DFT results

Calculations on tetragonal CuLaOS in P4/nmm, #129 with PET-OMAD-S (machine-learned potential) yield a mean atomic volume of 16 Å3/atom. Measurements on it find a volume of 17.00 Å³/atom (diffraction).
With WC, we obtain for orthorhombic Ir5Re in Cmmm, #65 (+1.5% biaxial strain in the (001) plane) an electronic DOS in a window of about ±0.2 eV centered on the Fermi energy of 0.797 states/eV per atom.
Calculations on tetragonal HfNi2Si2 in I4/mmm, #139 with HISS (remark: without LO-TO splitting) yield an ω_max(Γ) of 508 cm-1.
With PBEsol, we obtain for tetragonal AgInMn2Te4 in I-42m, #121 a lowest optical phonon frequency at Γ (imaginary shown as negative) of 35.62 cm-1.
Calculations on tetragonal AlBLi2Se4 in I-4, #82 with SOGGA11 (remark: doubtful: it includes the strain energy of another functional's geometry) yield a ΔEf of -0.7 eV per atom.
With PBEsol, we obtain for orthorhombic AlCuPt2 in Cmmm, #65 a longitudinal sound velocity vl (polycrystalline) of 4.760 km s⁻¹, a S-wave velocity of the polycrystalline material of 2.390 km s⁻¹ and an elastic-constant Debye temperature TD of 333.9 K.
Calculations on NaBiHf2O6 in Imm2 (+2% uniaxial strain along [001], other dimensions held) with HSE06 (remark: without LO-TO splitting) yield an ω_max(Γ) of 797 cm-1.
Calculations on monoclinic Ge3PTa4 in C2, #5 with r2SCAN yield a ΔEf of -0.3 eV per atom.
With r2SCAN, we obtain for monoclinic PbS3SnTl2 in Cm, #8 a length of lattice vector a of 13.86 angstrom, a unit cell dimension b of 4.136 angstrom, a lattice constant c of 6.926 angstrom, a density of 6.985 g/cc, an average nearest-neighbor distance ⟨dNN⟩ of 2.734 angstrom and an angle between the a and c axes of the conventional cell of 95.91 °.
Calculations on monoclinic Al5Ti2 in C2/m, #12 with r2SCAN yield an electronic DOS in a window of about ±0.2 eV centered on the Fermi energy of 0.583 states/eV per atom.
With Stillinger-Weber (force field), we obtain for trigonal HgS6Te2Zn7 in P3m1, #156 (+1% biaxial strain in the (0001) plane) a mean atomic volume of 23 Å3/atom.
Calculations on cubic CrO2 in Fm-3m, #225 (on the lattice of WO2) with PBEsol (remark: without LO-TO splitting) yield an ω_max(Γ) of 480 cm-1. In the lab, unstrained CrO2 (P42/mnm) shows a highest zone-centre phonon of 682 cm⁻¹ (polarized Raman spectroscopy).
Calculations on GaAlBP3 in Imm2 with PBEsol yield a lowest optical phonon frequency at Γ (imaginary shown as negative) of 105.5 cm-1.
With HSE06, we obtain for tetragonal Fe3Si2W in P4/mmm, #123 (-0.75% uniaxial strain along [100]) (remark: without LO-TO splitting) an ω_max(Γ) of 482 cm-1.
Calculations on geikielite (MgO3Ti) in R-3, #148 with r2SCAN (remark: without LO-TO splitting) yield an ω_max(Γ) of 715 cm-1. As measured, MgO3Ti (R-3) has a highest zone-centre phonon of 714 cm⁻¹ (powder, 293 K, Raman spectroscopy).
With r2SCAN, we obtain for monoclinic Ba2Bi2O5 in P2_1/c, #14 a lowest optical phonon frequency at Γ (imaginary shown as negative) of 41.70 cm-1.